Computed values

## Mg2Pb2SnS5 [R3m], under an applied pressure of 1 GPa
HSE06 hybrid DFT results
calculated band gap: 0.70 eV

## HfCrAg [P4/nmm]
HSE06 hybrid DFT results
calculated band gap: 0.00 eV

## SbAlO3 [R3m]
HSE06 hybrid DFT results
calculated band gap: 4.28 eV

## GaAl2N3 [P-3m1], +2.4% shear deformation between [0001] and [1-100]
HSE06 hybrid DFT results
calculated band gap: 4.09 eV
observed: GaAl2N3 (alloy, P63mc): band gap 4.87 eV (film, optical transmittance and reflectance)

## TaV2Mo5 [I4/mmm], using the TaNb2Mo5 cell parameters
HSE06 hybrid DFT results
calculated band gap: 0.00 eV

## gallium(III) antimonide
HSE06 hybrid DFT results
calculated band gap: 0.76 eV
observed: band gap 0.7 eV (sphalerite)

## BeZn3TeS3 [R3m]
r2SCAN meta-GGA results
calculated band gap: 1.98 eV

## SrAuSi [P-6m2]
HSEsol results
calculated band gap: 0.00 eV

## InAl3Ga2N6 [Cm], (001) in-plane biaxial strain of +3%, no out-of-plane cell relaxation
HSEsol results
calculated band gap: 3.16 eV

## NaGeAs [P63mc], on the lattice of NaGeP
B3PW91 results
calculated band gap: 1.52 eV

## CdZn5Te6 [P-4m2]
GW (G0W0@PBEsol) results
calculated band gap: 1.91 eV

## ScGaAl2N4 [P-42m], +1.5% biaxial strain in the (001) plane
HSE06 hybrid DFT results
calculated band gap: 4.23 eV

## MoRhAl [I4mm]
HSEsol results
calculated band gap: 0.00 eV

## rhombohedral potassium metaniobate
GW (G0W0@r²SCAN) results
calculated band gap: 3.73 eV

## NaAsS2 [Cc]
r2SCAN meta-GGA results
calculated band gap: 1.81 eV
observed: NaAsS2 (P21/c): band gap 2.23 eV

## ZrV2N [P4/nmm]
DFT-LDA results
calculated band gap: 0.00 eV

## PSe2 [C2]
HSE06+D3(BJ) results
calculated band gap: 1.79 eV

## Pd3Cu2Ag [P-3m1]
DFT-LDA results
calculated band gap: 0.00 eV

## gallium mononitride, (11-20) in-plane biaxial strain of +3%
DD-r²SCANH results
calculated band gap: 3.06 eV
observed: unstrained GaN (2H, P63mc): band gap 3.4 eV

## TaVSi [Imma]
HSE06 hybrid DFT results
calculated band gap: 0.00 eV

## Ba2Cu3O5 [Cmmm]
DFT (PBEsol) results
calculated band gap: 0.00 eV

## CsCl2 [C2/m], on the lattice of CsBr2
evGW0@r²SCAN results
calculated band gap: 5.98 eV

## KLiCu2Br4 [I222], +1% axial strain in the [010] direction
HISS results
calculated band gap: 4.06 eV

## Mo2Co3Pt [P-6m2]
HSE12 results
calculated band gap: 0.00 eV